First-principles data

tetragonal lanthanum silver sulfide (La5AgS8) [I-4]; r2SCAN0; computed lowest direct bandgap: 3.758 eV
Ti3Pt4Bi4 [I-42m], +2% biaxial strain in the (100) plane, other dimensions held; HSE06; computed lowest direct bandgap: 1.369 eV; strain energy per atom: 13.29 meV per atom; mean in-plane stress σ_∥ (positive = tensile): 4.730 GPa
monoclinic Ag2SiSe3 [Cc], cell parameters taken from Ag2SiS3; mBJ; computed lowest direct bandgap: 2.134 eV
tetragonal AgGa2PSe2 [I-4m2]; r²SCAN; computed lowest direct bandgap: 0.730 eV
cubic KTaO3, +1% isotropic strain within the (110) plane; HSEsol; computed lowest direct bandgap: 3.966 eV; vs experiment: unstrained KTaO3 (Pm-3m): smallest direct gap = 4.15 eV (295 K, spectroscopic ellipsometry)
monoclinic lutetium bismuth oxide (LuBiO4) [P21/c], -1% axial strain in the [001] direction; PBE0; computed lowest direct bandgap: 3.188 eV
monoclinic Ga6PAs5 [Cm], -3% isotropic strain within the (010) plane; HSE06@PBE; computed lowest direct bandgap: 1.456 eV
monoclinic copper bismuth oxide (CuBiO2) [P21/m]; r²SCAN (remark: doubtful); computed lowest direct bandgap: 1.380 eV
rhombohedral Sn2Ge3SSe4 [R3m], -1.2% isotropic strain within the (10-10) plane; HSE06; computed lowest direct bandgap: 0.410 eV; strain energy per atom: 1.521 meV per atom; mean in-plane stress σ_∥ (positive = tensile): -0.777 GPa
beta-Li3TaO4 [C2/c], -1% axial strain in the [001] direction; HSE06; computed lowest direct bandgap: 6.325 eV; strain energy per atom: 0.498 meV per atom; axial stress under uniaxial loading (tensile positive): -1.835 GPa; vs experiment: unstrained Li3TaO4 (C2/c): smallest direct gap = 4.85 eV (diffuse reflectance)
Ga2PAs [R-3m]; WC; computed lowest direct bandgap: 0.796 eV; vs experiment: GaP0.5As0.5 (alloy, F-43m): smallest direct gap = 2.04 eV (polycrystal, 1e+17 carriers per cm³, 300 K, electroreflectance)
monoclinic SbS2 [C2/m], relaxed from C2; B1WC; computed lowest direct bandgap: 2.127 eV
monoclinic C8H6S2 [P21/c], -0.75% axial strain in the [001] direction; HSE06+D3; computed lowest direct bandgap: 3.588 eV; harmonic mean of the directional hole effective masses: 5.320 m0; strain energy per atom: 0.061 meV per atom; axial stress under uniaxial loading (tensile positive): -0.032 GPa
orthorhombic VNO2F6 [Cmmm]; DD-r2SCANH; computed lowest direct bandgap: 7.829 eV
triclinic C6H12N2O4 [P-1]; rMGGAC; computed lowest direct bandgap: 3.720 eV
Ba2SrIn3Ge3H3 [R3]; HSE06; computed lowest direct bandgap: 0.965 eV; median ħω of optical transitions: 3.151 eV